Simulation summary

Q: What does r2SCAN give for Sm3NbO7 (samarium niobium oxide) (space group Ama2, #40) (remark: without LO-TO splitting)?
A: The highest-frequency Γ mode without LO–TO splitting is 828 cm⁻¹.

Task: estimate the r2SCAN result for Rb3LuGe3O9 (space group P1, #1) (remark: without LO-TO splitting).
Answer: highest-frequency Γ mode without LO–TO splitting 832 cm⁻¹

Task: estimate the r2SCAN result for Ge2SiC3 (space group Cmc21) (remark: without LO-TO splitting).
Answer: highest-frequency Γ mode without LO–TO splitting 819 cm⁻¹

Task: estimate the r2SCAN+rVV10 result for ScICl4 (space group C2/m) (remark: without LO-TO splitting).
Answer: highest-frequency Γ mode without LO–TO splitting 313 cm⁻¹

Q: What does r2SCAN+rVV10 give for Rb2At6IBr (space group P1, #1) (remark: without LO-TO splitting)?
A: The highest-frequency Γ mode without LO–TO splitting is 133 cm⁻¹.

Q: What does PBE give for LiInO2 (space group I41/amd) (remark: without LO-TO splitting)?
A: The highest-frequency Γ mode without LO–TO splitting is 528 cm⁻¹.

Task: estimate the r2SCAN result for Ba7Hf6TiO21 (barium hafnium titanium oxide) (space group R-3, #148) (remark: without LO-TO splitting).
Answer: highest-frequency Γ mode without LO–TO splitting 782 cm⁻¹

Task: estimate the r2SCAN result for TlUVO6 (thallium uranium vanadium oxide) (space group P21/c, #14) (remark: without LO-TO splitting).
Answer: highest-frequency Γ mode without LO–TO splitting 991 cm⁻¹

Task: estimate the HSE06 result for CsBrF2 (space group P4/mmm, #123) (remark: without LO-TO splitting).
Answer: highest-frequency Γ mode without LO–TO splitting 487 cm⁻¹

Q: What does r2SCAN+rVV10 give for NaUVO6 (sodium uranium vanadium oxide) (space group Cmcm, #63) (remark: without LO-TO splitting)?
A: The highest-frequency Γ mode without LO–TO splitting is 1035 cm⁻¹.

Task: estimate the r2SCAN result for K2ScReO6 (potassium scandium rhenium oxide) (space group R-3m, #166) (remark: without LO-TO splitting).
Answer: highest-frequency Γ mode without LO–TO splitting 911 cm⁻¹

Task: estimate the r2SCAN result for K3Sc2V3O12 (potassium scandium vanadium oxide) (space group C2/c, #15) (remark: without LO-TO splitting).
Answer: highest-frequency Γ mode without LO–TO splitting 993 cm⁻¹

Task: estimate the r2SCAN result for Hg2Ta2O7 (space group Imma) (remark: without LO-TO splitting).
Answer: highest-frequency Γ mode without LO–TO splitting 942 cm⁻¹

Task: estimate the r2SCAN result for MgGeO3 (space group Pna21, #33) (remark: without LO-TO splitting).
Answer: highest-frequency Γ mode without LO–TO splitting 770 cm⁻¹
Experiment gives MgGeO3 (R-3) a highest zone-centre phonon of 722 cm⁻¹ (powder, Raman and infrared spectroscopy).

Q: What does r2SCAN give for NaV2ReO9 (sodium vanadium rhenium oxide) (space group P4/n, #85) (remark: without LO-TO splitting)?
A: The highest-frequency Γ mode without LO–TO splitting is 1108 cm⁻¹.

Task: estimate the r2SCAN result for Nd2Ti2O7 pyrochlore (remark: without LO-TO splitting).
Answer: highest-frequency Γ mode without LO–TO splitting 739 cm⁻¹